{"compound": "Ca2AgZn2P3", "space_group": "P63/mmc", "system": "neutral P-on-Zn antisite, 48-atom cell", "method": "optPBE-vdW", "remark": "doubtful", "M_tot per cell [μ_B]": 0.376, "max. atomic spin moment ms [μ_B]": 0.062}
{"compound": "β-ZnP2", "space_group": "P2_1/c", "system": "point defect Be_Zn (site 1 of 2), 1 out of 8", "method": "r2SCAN", "unit-cell parameter a [Å]": 8.735, "b-axis length [Å]": 7.211, "lattice parameter c [Å]": 7.490, "mean distance between the dopant and its 4 nearest neighbours [Å]": 2.223, "change in cell volume per atom [%]": -2.205}
{"compound": "FeCuCa2O3S", "space_group": "P4/nmm", "method": "PBEsol", "near-Fermi-level density of states (DOS, window half-width ≈ 0.4 eV) [states/eV per atom]": 0.351, "spin polarization P close to the Fermi level [%]": -61.21, "max. atomic spin moment ms [μ_B]": 2.996, "measured": "FeCuCa2O3S (P-42m): ordered moment = 3.78 μB (for Fe, 8 K, neutron powder diffraction)"}
{"compound": "InCaN", "space_group": "P4/nmm", "method": "PBEsol", "mean atomic volume [A^3/atom]": 17.9}
{"compound": "W3HfN2", "space_group": "P4mm", "system": "point defect C_N (next to 4 Hf and 2 W), 1 out of 8", "method": "r2SCAN", "near-Fermi-level density of states (DOS, window half-width ≈ 0.4 eV) [states/eV per atom]": 0.316}
{"compound": "Ni5Pt2Fe", "space_group": "Cmmm", "system": "neutral point defect Va_Ni (site 3 of 3), 32-atom simulation cell", "method": "PBEsol", "mean radial displacement of the defect's first coordination shell (positive outward) [Å]": -0.018, "largest displacement of a host atom [Å]": 0.080}
{"compound": "AgS2", "space_group": "Pa-3", "system": "neutral point defect Ag_S, 24-atom simulation cell", "method": "PBEsol", "near-Fermi-level density of states (DOS, window half-width ≈ 0.4 eV) [states/eV per atom]": 0.442}
{"compound": "Ti6SiC2F6", "space_group": "P-31m", "method": "r2SCAN+D3(BJ)", "enthalpy of formation [eV/atom]": -2.15}
{"compound": "Ca4BiTe2I", "space_group": "I4/mmm", "system": "neutral I-on-Ca antisite (next to 2 Bi, 2 I and 2 Te), 32-atom cell", "method": "PBEsol", "mean radial displacement of the defect's first coordination shell (positive outward) [Å]": 0.204, "largest displacement of a host atom [Å]": 0.801}
{"compound": "AlGa4Zn3Ca2", "space_group": "P-4m2", "method": "r2SCAN", "remark": "doubtful", "near-Fermi-level density of states (DOS, window half-width ≈ 0.4 eV) [states/eV per atom]": 0.265}
{"compound": "YAl2", "space_group": "I41/amd", "method": "PBEsol", "unit-cell parameter a [Å]": 5.523, "lattice parameter c [Å]": 7.807, "density [g/cm3]": 3.985, "mean NN distance [Å]": 2.919, "mean bond length at the Y site for 16-fold coordination [Å]": 3.273, "measured": "YAl2 (Fd-3m): density = 3.933 g/cm³ (X-ray density)"}
{"compound": "NbCrN", "space_group": "P4/nmm", "system": "(101) surface, 8.3 Å film", "method": "r2SCAN", "specific surface energy [J/m^2]": 3.69}
{"compound": "beta-As2Te3", "system": "point defect Co_Te (3-fold site), 1 out of 21", "method": "HSE06", "calculated width of the largest electronic gap close to EF [eV]": 0.524, "calculated energy of the lowest unoccupied state relative to the highest occupied state [eV]": 0.000, "measured": "undoped As2Te3 (monoclinic, C2/m): band gap = 1.0 eV (0 K)"}
{"compound": "GaZnAg", "space_group": "P3m1", "method": "HSE06", "near-Fermi-level density of states (DOS, window half-width ≈ 0.2 eV) [states/eV per atom]": 0.240, "Fermi-surface average of vF [10⁵ m/s]": 12.96}
{"compound": "CuNi2Co", "space_group": "R-3m", "system": "(11-20) surface, slab thickness = 4.9 Å", "method": "HSE06", "remark": "doubtful: the run may have ended in a false, metastable or unconverged electronic or spin state", "net spin moment [μB per atom]": 1.00}
{"compound": "HgZnTe2", "space_group": "I-42d", "system": "(110) surface, 13.4 Å film", "method": "MS-B86bl", "remark": "doubtful: it includes the strain energy of another functional's geometry", "specific surface energy [J/m^2]": 0.13}
{"compound": "Pt2LaGe", "space_group": "Pnma", "method": "r2SCAN+SOC", "near-Fermi-level density of states (DOS, window half-width ≈ 0.4 eV) [states/eV per atom]": 0.338}
{"compound": "Ru4YP2", "space_group": "P4_2/mnm", "method": "HSE06", "remark": "doubtful: it includes the strain energy of another functional's geometry", "enthalpy of formation [eV/atom]": -0.85}
{"compound": "Mg6InGa5", "space_group": "C2/m", "system": "neutral Ga interstitial, 24-atom cell", "method": "HSE12s", "near-Fermi-level density of states (DOS, window half-width ≈ 0.4 eV) [states/eV per atom]": 0.316}
{"compound": "Bi2CuFeO6", "space_group": "R3", "system": "neutral point defect Va_Bi (site 2 of 2), 40-atom simulation cell", "method": "HSE06", "remark": "not the ground state; doubtful", "calculated energy of the lowest unoccupied state relative to the highest occupied state [eV]": 0.000, "M_tot per cell [μ_B]": 11, "max. atomic spin moment ms [μ_B]": 3.512}
{"compound": "AgCsTeS3", "space_group": "P2_1/c", "system": "point defect Mg_Ag, 1 out of 4", "method": "LDA", "remark": "doubtful", "M_tot per cell [μ_B]": 0.006, "max. atomic spin moment ms [μ_B]": 0.001}
{"compound": "Al5GaAs6", "space_group": "C222", "system": "point defect B_Al (site 1 of 3), 1 out of 10", "method": "HSE06", "calculated width of the largest electronic gap close to EF [eV]": 1.866, "calculated energy of the lowest unoccupied state relative to the highest occupied state [eV]": 1.866}
{"compound": "Ti10Ge3Si3", "space_group": "Amm2", "system": "point defect Ga_Si (site 2 of 2), 1 out of 6", "method": "r2SCAN+SOC", "near-Fermi-level density of states (DOS, window half-width ≈ 0.4 eV) [states/eV per atom]": 0.648}
{"compound": "In3RhMg3", "space_group": "P6_3/mmc", "system": "point defect Zn_In, 1 out of 12", "method": "r2SCAN", "near-Fermi-level density of states (DOS, window half-width ≈ 0.4 eV) [states/eV per atom]": 0.347}
{"compound": "ZrTi2VN4", "space_group": "F222", "system": "neutral V vacancy, 32-atom cell", "method": "HSE03", "max. atomic spin moment ms [μ_B]": 1.877}
{"compound": "tavorite FeSO4F", "space_group": "C2/c", "system": "point defect Ti_Fe, 1 out of 4", "method": "PBEsol", "remark": "not the ground state", "M_tot per cell [μ_B]": 14, "max. atomic spin moment ms [μ_B]": 3.850}
{"compound": "PdCoY4", "space_group": "C2/c", "method": "r2SCAN+rVV10", "enthalpy of formation [eV/atom]": -0.30}
{"compound": "TaPt", "space_group": "P4/mmm", "system": "(101) surface, 4.6 Å film", "method": "LDA", "work function φ [eV]": 5.06}
{"compound": "monazite-type SrSeO4", "system": "(001) surface, slab thickness = 3.5 Å", "method": "HSE12s", "ionisation energy [eV]": 8.69}
{"compound": "GaIn3ScN5", "space_group": "R3m", "system": "point defect Al_In (site 1 of 3), 1 out of 9", "method": "B1WC", "calculated width of the largest electronic gap close to EF [eV]": 1.638, "calculated energy of the lowest unoccupied state relative to the highest occupied state [eV]": 1.638}
{"compound": "Cu2CaSr3Sb2", "space_group": "P-4m2", "method": "LDA", "enthalpy of formation [eV/atom]": -0.55}
{"compound": "In4Hf3", "space_group": "P4/mbm", "system": "point defect Sc_Hf (10-fold site), 1 out of 12", "method": "TM", "near-Fermi-level density of states (DOS, window half-width ≈ 0.4 eV) [states/eV per atom]": 0.664}